Calculated properties

crystal & space group & system & functional & remark & result & experiment \\
\hline
Ca2CsKSb2 & Pmmm, no. 47 & - & PET-MAD-S 1.6 (machine-learned potential) & - & mean atomic volume 45.7 Å³ per atom & - \\
CaCu5-type Cu5Sr & P6/mmm, no. 191 & - & DFT (LDA) & - & calculated Eg 0.00 eV & - \\
titanium monoantimonide (TiSb) & Fm-3m, no. 225 & - & DFT (PBEsol) & - & mean atomic volume 21.1 Å³ per atom & TiSb (P63/mmc): volume = 22.91 Å³/atom (diffraction) \\
BiSb3Se2Te4 & - & nanosheet, +1% uniaxial strain along a shortest lattice vector & HSE06@PBE & - & calculated Eg 0.99 eV & - \\
In4P3As & I-42m & - & DFT (PBEsol) & without LO-TO splitting & highest Γ-point phonon frequency 325 1/cm & - \\
fluorite-type nickel disilicide & - & +3.6% uniaxial strain along [001] & PET-OMat-S (machine-learned potential) & - & mean atomic volume 13.4 Å³ per atom & unstrained NiSi2 (Fm-3m): volume = 13.17 Å³/atom (diffraction) \\
B4Co2Mo & Immm, no. 71 & -1.5% biaxial strain in the (010) plane & AM05 & - & N(E) within ~0.2 eV of EF 0.254 states/eV per atom; elastic strain energy 7.761 meV per atom; average in-plane stress (tensile positive) -10.53 GPa & - \\
CdHgSe3Zn & C222_1, no. 20 & - & PET-OMat-S (machine-learned potential) & - & aggregate shear-wave velocity VS 1.730 km/s; Debye temperature from elastic wave velocities 190.2 K & - \\